According to PBEsol, CdZn3Se4 [P-43m] (on the lattice of CdZn3S4) (remark: without LO-TO splitting) has a highest-frequency Γ mode without LO–TO splitting of 278 cm-1.
According to MACE-MPA-0 (machine-learned potential), vanadium monohydride (VH) [No. 225] (constrained to the NiH lattice) (remark: without LO-TO splitting) has a highest-frequency Γ mode without LO–TO splitting of 1405 cm-1.
At the SevenNet-0 (machine-learned potential) level, Ba₄Sb₃ [No. 220] (remark: without LO-TO splitting) shows a highest-frequency Γ mode without LO–TO splitting of 77 cm-1.
According to PBEsol, strontium hafnium oxide (SrHfO₃) [No. 160] (remark: doubtful; without LO-TO splitting) has a highest-frequency Γ mode without LO–TO splitting of 597 cm-1.
According to LDA, wurtzite CdSe [P63mc] (+0.75% shear strain between [11-20] and [1-100]) (remark: without LO-TO splitting) has a highest-frequency Γ mode without LO–TO splitting of 193 cm-1.
According to PBE, trisodium orthovanadate (Na₃VO₄) [No. 121] ((001)-plane biaxial strain: +0.8%) (remark: without LO-TO splitting) has a highest-frequency Γ mode without LO–TO splitting of 801 cm-1.
According to PBEsol, NiCoRu₂ [No. 187] (remark: without LO-TO splitting) has a highest-frequency Γ mode without LO–TO splitting of 295 cm-1.
According to PET-OMAD-S (machine-learned potential), CdZnSe2 [P-4m2] (remark: without LO-TO splitting) has a highest-frequency Γ mode without LO–TO splitting of 201 cm-1.
At the MACE-MPA-0 (machine-learned potential) level, MgCd3Zn4O8 [Pm] (remark: without LO-TO splitting) shows a highest-frequency Γ mode without LO–TO splitting of 529 cm-1.
At the PBEsol level, CuTa₂ [No. 123] (remark: without LO-TO splitting) shows a highest-frequency Γ mode without LO–TO splitting of 242 cm-1.
At the PET-OMat-S (machine-learned potential) level, lithium gallium ditelluride (LiGaTe₂) [No. 160] (constrained to the LiInTe₂ lattice) (remark: without LO-TO splitting) shows a highest-frequency Γ mode without LO–TO splitting of 328 cm-1. When unstrained LiGaTe2 (I-42d) is measured, the highest zone-centre phonon is 340 cm⁻¹ (Raman and infrared spectra).
At the PBEsol level, lutetium orthotantalate (LuTaO₄) [No. 115] (remark: without LO-TO splitting) shows a highest-frequency Γ mode without LO–TO splitting of 672 cm-1.
At the PBE+D3(BJ) level, PtZrSe₄ [No. 10] (under +1.12% shear between [001] and [010]) (remark: without LO-TO splitting) shows a highest-frequency Γ mode without LO–TO splitting of 241 cm-1.
According to MACE-MPA-0 (machine-learned potential), 4H-germanium carbide [No. 186] ((0001)-plane biaxial strain: +2%) (remark: without LO-TO splitting) has a highest-frequency Γ mode without LO–TO splitting of 673 cm-1.
According to PET-OMat-S (machine-learned potential), ScAgSe₂ [No. 123] (remark: without LO-TO splitting) has a highest-frequency Γ mode without LO–TO splitting of 178 cm-1.
At the PBEsol level, a sheet of WSeTe (-2% equibiaxial in-plane strain) (remark: without LO-TO splitting) shows a highest-frequency Γ mode without LO–TO splitting of 288 cm-1.